[DFT-LDA] MoSi in P213, cubic, substitutional Bi impurity at the Si site, x_Bi = 25%: density of states within about 0.4 eV of the Fermi level = 0.594 states/eV per atom
[r2SCAN meta-GGA] WMn2Sn(110) slab in Fm-3m, cubic, 6.5 Å thick layer (remark: doubtful: it includes the strain energy of another functional's geometry): surface energy = 2.3 J/m²
[HSE06 hybrid DFT] Cd2ZnHgSSe3 in Pm: calculated band gap = 1.3 eV
[r2SCAN+D3(BJ)] WMoS2Se2 in P-6m2, hexagonal, neutral antisite Mo on the W sublattice, 24-atom host supercell: calculated widest gap near the Fermi level = 0.652 eV, calculated gap between filled and empty levels = 0.652 eV [observed: WMoS2Se2 (alloy, P63/mmc): optical gap 1.74 eV (nanostructure, UV-Vis absorbance)]